{"compound": "rutile MoO2", "space_group": "P42/mnm", "system": "(110) surface, 6.9 Å film", "method": "SCAN+rVV10", "density of states within about 0.2 eV of the Fermi level [states/eV per atom]": 0.468}
{"compound": "Nb-Co-Sn compound Nb2Co3Sn", "space_group": "P63/mmc, hexagonal", "system": "(10-10) surface, 8.6 Å film", "method": "GGA-PBEsol", "surface energy [J/m2]": 2.8}
{"compound": "Ba-Sr-Zn compound Ba2SrZn", "space_group": "P4mm, tetragonal", "system": "(110) surface, 8.5 Å film", "method": "r²SCAN", "mean distance to the nearest neighbour [Å]": 3.576, "distance between the film's outermost nuclei [Å]": 6.340, "shortest distance between two atoms [Å]": 3.208}
{"compound": "CsKS (cesium potassium sulfide)", "space_group": "P4/nmm, tetragonal", "system": "(100) surface, 12.6 Å film", "method": "HSE", "calculated band gap [eV]": 2.4}
{"compound": "Au-Ag compound Au2Ag3", "space_group": "I4/mmm, tetragonal", "system": "nickel atom occupying a silver lattice site (next to 4 Ag and 8 Au), 1 in 15", "method": "vdW-DF-cx", "density of states within about 0.4 eV of the Fermi level [states/eV per atom]": 0.338}
{"compound": "Cs4RuO4 (cesium ruthenium oxide)", "space_group": "I4/m, tetragonal", "system": "(100) surface, 12.8 Å film", "method": "MACE-MPA-0 (machine-learned potential)", "remark": "not the ground state", "surface energy [J/m2]": 0.2}
{"compound": "Fe7Ni3", "space_group": "C2/m", "method": "EAM (force field)", "bulk modulus [GPa]": 131}
{"compound": "CsRbLi2Mo2O8", "space_group": "P3, trigonal", "method": "HSE", "density [g/cm³]": 3.423, "mean distance to the nearest neighbour [Å]": 1.960, "lattice constant a [Å]": 5.661, "lattice constant c [Å]": 9.652, "mean distance from Rb to its 3 nearest neighbours [Å]": 2.951, "mean distance from Cs to its 3 nearest neighbours [Å]": 3.073}
{"compound": "In5Ga3Te2Se6", "space_group": "P1, triclinic", "system": "bismuth atom occupying a selenium lattice site (site 3 of 6), 1 in 12", "method": "optB88-vdW", "remark": "doubtful", "net spin moment of the cell [μB]": 0.334, "largest spin moment on one atom [μB]": 0.116}
{"compound": "Pd-Au-Sn compound Pd3AuSn6", "space_group": "R-3m, rhombohedral", "system": "(11-20) surface, 4.4 Å film", "method": "GGA-PBEsol", "work function [eV]": 4.4}
{"compound": "InAl4Sb5 (indium aluminum antimonide)", "space_group": "I-4, tetragonal", "system": "(100) surface, 19.7 Å film", "method": "HISS+SOC", "electron affinity [eV]": 4.2}
{"compound": "Sc2ZrS3 (scandium zirconium sulfide)", "space_group": "P63/mmc, hexagonal", "system": "neutral scandium vacancy, 36-atom cell, from the pure elements", "method": "GGA-PBEsol", "formation energy [eV]": 1.2}
{"compound": "GeSe", "space_group": "R-3m, rhombohedral", "system": "2D slab, 1 layer", "method": "r2SCAN+rVV10", "remark": "doubtful", "electron affinity [eV]": 3.4, "experimental value": "GeSe (Pnma): electron affinity = 4.27 eV (ionisation energy less the band gap)"}
{"compound": "K4TlInCl6 (potassium thallium indium chloride)", "space_group": "C2/m, monoclinic", "method": "GGA-PBEsol", "transverse speed of sound in a polycrystal [km/s]": 1.691, "elastic Debye temperature [K]": 179.7}
{"compound": "Sc-Rh-Cu compound Sc3Rh4Cu", "space_group": "R-3m, rhombohedral", "system": "(10-10) surface, 6.4 Å film", "method": "HSE12", "remark": "doubtful: it includes the strain energy of another functional's geometry", "surface energy [J/m2]": 2.0}
{"compound": "Fe3Co2Ni", "space_group": "P3m1", "system": "(11-20) surface, 7.3 Å film", "method": "GGA-PBEsol", "remark": "not the ground state", "surface energy [J/m2]": 2.8}
{"compound": "GeF2", "space_group": "P212121", "system": "Cu substituting for Ge, 1 in 8", "method": "BEEF-vdW", "remark": "doubtful: it includes the strain energy of another functional's geometry", "substitution energy [eV]": 2.2}
{"compound": "MgHf2Ni2", "space_group": "P4/mbm", "system": "(100) surface, 7.2 Å film", "method": "HSE", "remark": "doubtful: it includes the strain energy of another functional's geometry", "surface energy [J/m2]": 2.0}
{"compound": "Ca-Ir-Sn compound CaIr2Sn2", "space_group": "P4/nmm, tetragonal", "system": "(110) surface, 8.7 Å film", "method": "HSE", "remark": "doubtful: it includes the strain energy of another functional's geometry", "surface energy [J/m2]": 1.2}
{"compound": "MgZrNi2Bi2", "space_group": "I-42d", "system": "(110) surface, 8.7 Å film", "method": "r²SCAN", "surface energy [J/m2]": 1.2}
{"compound": "CdSn3Se4 (cadmium tin selenide)", "space_group": "R-3m, rhombohedral", "system": "neutral selenium vacancy (next to 3 Cd and 3 Sn), 32-atom cell, from the pure elements", "method": "PET-OMat-S (machine-learned potential)", "formation energy [eV]": 1.9}
{"compound": "pyrochlore Sc2Si2O7", "space_group": "Fd-3m, cubic", "method": "r²SCAN", "lattice constant a [Å]": 9.301, "experimental value": "a = 9.287 Å (powder, X-ray diffraction)"}
{"compound": "Pb7F12Br2", "space_group": "P-6, hexagonal", "method": "r²SCAN", "lattice constant a [Å]": 10.35, "lattice constant c [Å]": 4.010, "experimental value": "a = 10.356, c = 4.022 Å (293 K, diffraction)"}
{"compound": "LaPdSi (lanthanum palladium silicide)", "space_group": "P63/mmc, hexagonal", "system": "(11-20) surface, 6.3 Å film", "method": "MS-PBEl", "density of states within about 0.2 eV of the Fermi level [states/eV per atom]": 1.000}
{"compound": "La2Fe2GeSi", "space_group": "P4mm, tetragonal", "system": "neutral germanium vacancy, 24-atom cell, from the pure elements", "method": "HSE", "remark": "doubtful: it includes the strain energy of another functional's geometry", "formation energy [eV]": 3.9}
{"compound": "CoBr2 (cobalt bromide)", "space_group": "P-3m1, trigonal", "system": "2D slab, 4 layers", "method": "rVV10", "largest spin moment on one atom [μB]": 2.494}
{"compound": "Zr-Ni-Cu compound Zr2NiCu", "space_group": "P21/m, monoclinic", "system": "(001) surface, 5.9 Å film", "method": "vdW-DF3-opt1", "remark": "doubtful: it includes the strain energy of another functional's geometry", "surface energy [J/m2]": 2.2}
{"compound": "Fe2Co4SiGe3", "space_group": "Pmm2, orthorhombic", "method": "MACE-MPA-0 (machine-learned potential)", "volume [Å³/atom]": 13}
{"compound": "Cd2Hg2ZnSe5", "space_group": "Cm", "method": "Stillinger-Weber (force field)", "shear modulus (Hill average) [GPa]": 25.25, "Young's modulus (Hill average) [GPa]": 65.72, "highest zone-centre vibration of the computed cell [cm⁻¹]": 302.7, "Poisson's ratio (Hill average)": 0.302, "longitudinal speed of sound in a polycrystal [km/s]": 3.634, "transverse speed of sound in a polycrystal [km/s]": 1.937}
{"compound": "Mg2YNi", "system": "(001) film, about 12 Å thick (on the ordered crystal's own axes)", "method": "HSE", "density of states within about 0.2 eV of the Fermi level [states/eV per atom]": 0.412}
{"compound": "Sc-Ti-Ir compound ScTiIr", "space_group": "P31m, trigonal", "system": "neutral scandium vacancy, 27-atom cell, from the pure elements", "method": "r²SCAN", "formation energy [eV]": 3.5}
{"compound": "Ir-Co compound Ir3Co", "space_group": "I4/mmm, tetragonal", "system": "(100) surface, 3.7 Å film", "method": "r²SCAN", "magnetic moment [μB/atom]": 0.9}